Compound & Symmetry & Case & expt. & Theory & Result \\
\hline
F4MgNi & Cmmm, No. 65 & - & - & r²SCAN+U & maximum atomic magnetic moment μ_max 1.76 μB; magnetic polarization J 0.00 T; energy by which FM order is favored over the best competing order -1 meV per magnetic atom \\
OsSSn & Pmn2_1, No. 31 & - & - & GGA-PBEsol & total magnetic moment per atom 0.00 μ_B/atom \\
As2LiPt2Y & P6_3/mmc, No. 194 & - & - & r²SCAN & total magnetic moment per atom 0.00 μ_B/atom \\
Br2Sr & Pnma, No. 62 & temperature: 300 & - & r²SCAN+rVV10 & LTC in the direction of easiest heat flow at 300 K from the phonon Boltzmann equation at the r2SCAN level 0.76 W m-1 K-1; lattice thermal conductivity along the least conductive direction at 300 K (BTE, r2SCAN) 0.68 W m-1 K-1; r2SCAN Boltzmann-transport lattice thermal conductivity anisotropy (highest/lowest direction) at 300 K 1.11; isotropic average of the lattice thermal conductivity tensor at 300 K without isotopic disorder (phonon Boltzmann equation, r2SCAN meta-GGA) 0.71 W m-1 K-1; r2SCAN+vdW average phonon linewidth-to-frequency ratio at 300 K 6.7 %; coherence fraction κC/(κP + κC) at 300 K in vdW-corrected r2SCAN 35 % \\
ISbSe & P3m1, No. 156 & - & - & r²SCAN & total magnetic moment per atom 0.00 μ_B/atom \\
delafossite AgO2Sc & R-3m, No. 166 & - & - & G0W0@r²SCAN (with r²SCAN's spin-orbit coupling added) & minimum vertical band gap from one-shot GW with spin-orbit coupling 4.32 eV; computed direct QP gap minus fundamental QP gap (G_0W_0, SOC included) 0.63 eV \\
GeO6Te2 & P2_1, No. 4 & - & - & r²SCAN, static, by perturbation theory & powder d_eff in the static limit 5.80 pm/V; directional maximum of static d_SHG for like polarizations 7.56 pm/V \\
CoPSc & Pnma, No. 62 & - & - & r²SCAN & total solar absorptance of a smooth, flat surface 50 %; quasi-static Q_LSPR (−ε1/ε2) at 633 nm 0.00; reflectance R at λ = 633 nm 51 %; light transmittance τv of a layer of thickness 10 nm under daylight illumination 21 %; polarization-dependent reflectance difference (633 nm) 4 points; intermediate-to-maximum principal plasma frequency ratio 0.94 \\
Ba2O6PbSn & Fm-3m, No. 225 & - & - & r²SCAN & total magnetic moment per atom 0.00 μ_B/atom \\
CaIn2P2 & P-3m1, No. 164 & - & CaIn2P2 (P63/mmc): volume 24.39 Å³/atom (90 K, diffraction) & r²SCAN & average volume per atom 25.2 Å³/atom \\
2D layered perovskite Cs3I9Sb2 & - & - & - & r²SCAN+rVV10 & conduction-band density of states effective mass 0.33 m0; lightest principal electron mass 0.27 m0; electron effective mass in the heaviest direction 0.32 m0; energy of the next band above the CBM at the same k-point, relative to the CBM 0.94 eV; DOS effective mass md* for holes 2.43 m0; minimum eigenvalue of the hole effective-mass tensor 0.44 m0 \\
SnI2Cl4 & Pca21 & - & - & r²SCAN+rVV10 & computed Kane energy parameter of the lowest vertical band-to-band transition 0.00 eV \\
KBaAg & Cmcm & wavelength: 530, thickness: 10 & - & GGA-PBE & smallest principal plasma frequency ħω_p 2.06 eV; transparency bandwidth above the lowest plasmon energy 0.00 eV; reflectance R at λ = 530 nm 51 %; quasi-static Q_LSPR (−ε1/ε2) at 530 nm 0.76; CIELAB L* 78; a* 1 \\
Ir2ScY & P4/mmm, No. 123 & - & - & isotropic Eliashberg theory in PBEsol & superconducting critical temperature Tc from the isotropic Eliashberg equations 0.0 K \\
Cl6K2Sn & P2_1/c, No. 14 & - & Cl6K2Sn (cubic, Fm-3m): density 2.71 g/cm³ & r²SCAN+rVV10 & theoretical density 2.79 g/cm³; formation energy ΔEcp relative to the most competing phases -121 meV/atom; atomisation energy per atom 3.26 eV/atom \\
monoclinic O8P2Pb3 & C2/c, No. 15 & - & - & r²SCAN+rVV10 & orientation-averaged dn/dp 19.23 10⁻³ per GPa; largest stress-optical coefficient 20.6 per TPa; highest AO figure of merit for longitudinal acoustic waves 30.35 10⁻¹⁵ s³/kg; largest Brillouin scattering figure of merit n⁷p²/ρv 402.5 10⁻⁹ m² s/kg \\
InKO4W & C2/m, No. 12 & - & - & HSE & computed minimum direct band gap 3.74 eV; computed E_gap with SO coupling 3.58 eV \\
TaBeB & I41md & - & - & r²SCAN & resistivity ρ at 300 K 10.4 μΩ cm \\
Mg5SiSb2 & R-3m & temperature: 300, doping: 20 & - & scattering in proportion to the density of states in r²SCAN with spin-orbit coupling & S (n-type, 10²⁰ cm⁻³, 300 K, τ ∝ 1/DOS) -36 uV/K; thermoelectric power for 10²⁰ holes/cm³ at 300 K in the DOS scattering model 21 uV/K \\
Au2Ba4NiPt & Pmm2, No. 25 & - & - & r²SCAN & total magnetic moment per atom 0.00 μ_B/atom \\
InNa3S4Si & P2_1, No. 4 & - & - & r²SCAN & average volume per atom 24.6 Å³/atom \\
Au2CaNaP2 & P-3m1, No. 164 & - & - & r²SCAN & total magnetic moment per atom 0.00 μ_B/atom \\
F6NaScTl2 & Fm-3m, No. 225 & - & - & HSE & computed minimum direct band gap 5.68 eV \\
AlCuLi2 & F-43m, No. 216 & - & - & r²SCAN & heat of formation -0.17 eV/atom \\
ThUO2N2 & R-3m & temperature: 300 & - & Boltzmann equation in PET-OMat, on a structure that the potential relaxed and DFT didn't & proportion of lattice thermal conductivity due to interband phonon tunnelling at 300 K (Boltzmann transport, machine-learned interatomic potential) 11 %; fractional four-phonon scattering rate Γ4/Γ_tot of heat-carrying phonons at 300 K from the Boltzmann transport equation (BTE) using an ML interatomic potential 12 %; thermal-conductivity-weighted median phonon mean free path at 300 K from the BTE with a machine-learning interatomic potential 10.4 nm \\
Bi3BrCl3Sb & C2/m, No. 12 & - & - & r²SCAN+rVV10 & theoretical density 6.09 g/cm³; atomisation energy per atom 2.70 eV/atom \\
Li2CaF4 & I4/mmm & compare: mixture & - & GGA-PBEsol & PBEsol equilibrium volume 10.44 Å³/atom; PBEsol formation energy -3.357 eV/atom \\
Cl3Cs2Li & Cmcm, No. 63 & - & - & r²SCAN+rVV10 & potential well depth ΔE of the polar state 0.0 meV/atom; energy barrier for polarization reversal 0.0 meV/atom \\
rocksaline MgN2W & - & - & - & r²SCAN with spin-orbit coupling & VBM spin splitting (r2SCAN) 0.000 meV; r2SCAN Rashba coefficient αR at the valence band maximum 0.00 eV Å; CBM spin splitting (r2SCAN) 0.000 meV; r2SCAN Rashba coefficient αR at the CBM 0.00 eV Å; valley splitting Δv of the valence band edge at the r²SCAN level 0.000 meV \\
defect chalcopyrite CdIn2Te4 & - & - & smallest direct gap 1.25 eV & G0W0@r²SCAN & smallest vertical quasi-particle gap at the G₀W₀ level with an r²SCAN reference 1.87 eV; r2SCAN-based G0W0 direct–fundamental gap difference 0.00 eV \\
Cd3PoSe2 & Imm2 & - & - & r²SCAN & average volume per atom 31.8 Å³/atom \\
LiMgPt2 & P-6m2, No. 187 & - & - & GGA-PBEsol & line resistivity at 8 nm linewidth and 300 K (square cross-section) 10.9 μΩ cm \\